Computed values

Q: What does GFN1-xTB (tight binding) give for Sn2Si3 (space group Cm, no. 8) (-1% (001) biaxial strain)?
A: The volume is 25.4 Å³/atom.

Task: estimate the r²SCAN result for an atomically thin sheet of GeSSe (remark: doubtful).
Answer: electron affinity 5.93 eV

Q: What does PBE give for alpha-quartz SiO2 (space group P3221) (+1% biaxial strain in the (0001) plane)?
A: The energy relative to the unstrained cell is 0.678 meV/atom and the mean in-plane stress, positive in tension is 0.804 GPa.

Task: estimate the LDA result for MnVP2 (space group Pmn21).
Answer: density of states within about 0.2 eV of the Fermi level 0.752 states/eV per atom

Q: What does PBEsol give for Hf4PtSi3 (space group Pm, no. 6) (remark: doubtful: it includes the strain energy of another functional's geometry)?
A: The formation energy is -0.89 eV/atom.

Task: estimate the rev-vdW-DF2 result for TaMoSe4 (space group P-6m2, no. 187).
Answer: volume 21.3 Å³/atom

Task: estimate the RPBE result for Hf2Zr3O10 (space group R-3m).
Answer: computed band gap 3.31 eV

Task: estimate the PET-OMat-S (machine-learned potential) result for CdHgZn3Te5 (space group Cm, no. 8).
Answer: bulk modulus 39 GPa

Task: estimate the PBEsol result for Al3C2Si (space group P63/mmc, no. 194).
Answer: volume 11.7 Å³/atom

Q: What does PBE+U give for CsCr3TaO9 (space group Pmn21, no. 31)?
A: The largest spin moment on one atom is 2.450 μB.

Q: What does PBE give for VMn2Rh3Ge3 (space group Ima2, no. 46)?
A: The net magnetic moment is 1.02 μB/atom.

Task: estimate the PBEsol result for Ge2Ga2Te5 (space group P-3m1, no. 164) (-0.8% (0001) biaxial strain) (remark: doubtful).
Answer: density of states within about 0.2 eV of the Fermi level 0.386 states/eV per atom

Q: What does revTPSS give for In2Fe2CSe (space group P4mm, no. 99) (+1.6% (001) biaxial strain)?
A: The density of states within about 0.2 eV of the Fermi level is 0.512 states/eV per atom.

Q: What does rSCAN give for an atomically thin sheet of Cd2AsI (remark: doubtful)?
A: The ionization energy is 4.45 eV.

Task: estimate the LDA result for BiTe (space group P-3m1) (remark: doubtful: it includes the strain energy of another functional's geometry).
Answer: formation energy -0.19 eV/atom
As measured, it has a formation enthalpy of -34 kJ/mol (298 K, EMF of concentration cells).

Q: What does PBEsol give for BiAlSb2 (space group P-4m2, no. 115)?
A: The volume is 35.4 Å³/atom.

Q: What does WC give for ScRuZn2 (space group Fm-3m)?
A: The density of states within about 0.2 eV of the Fermi level is 1.088 states/eV per atom and the mean Fermi velocity is 3.300 10⁵ m/s.

Task: estimate the LDA result for B20 manganese monosilicide (space group P213, no. 198).
Answer: net magnetic moment 0.34 μB/atom
Measurements on MnSi (P213) find a saturation moment per atom of 0.2 μB (B20, spontaneous moment per Mn; helimagnetic in zero field).

Q: What does PBE give for DyFe4Zn8 (space group Fmmm, no. 69)?
A: The formation energy is -0.05 eV/atom.

Q: What does PBEsol give for iron monoaluminide (FeAl) (space group Pm-3m, no. 221) (+0.8% (001) biaxial strain)?
A: The density of states within about 0.2 eV of the Fermi level is 1.117 states/eV per atom, the mean Fermi velocity is 3.052 10⁵ m/s, the spin polarisation near the Fermi level is -75.10 % and the largest spin moment on one atom is 0.759 μB.
Measurements on unstrained FeAl (Pm-3m) find an ordered moment of 0 μB (for Fe).

Task: estimate the SevenNet-0 (machine-learned potential) result for BaSrGe2O6 (space group P4/mmm, no. 123).
Answer: bulk modulus 151 GPa

Task: estimate the PBE result for TaHfN2 (space group Imm2, no. 44) (at the lattice parameters of TaNbN2).
Answer: density of states within about 0.2 eV of the Fermi level 0.534 states/eV per atom and mean Fermi velocity 3.233 10⁵ m/s

Task: estimate the SevenNet-l3i5+D3(BJ) (machine-learned potential) result for BaGaBO3Cl2 (space group P63/m, no. 176).
Answer: volume 16.8 Å³/atom

Task: estimate the LDA result for tungsten mononitride (WN) (space group F-43m, no. 216).
Answer: formation energy -0.18 eV/atom
Measurements on WN (phase not stated) find a formation enthalpy of -24 kJ/mol.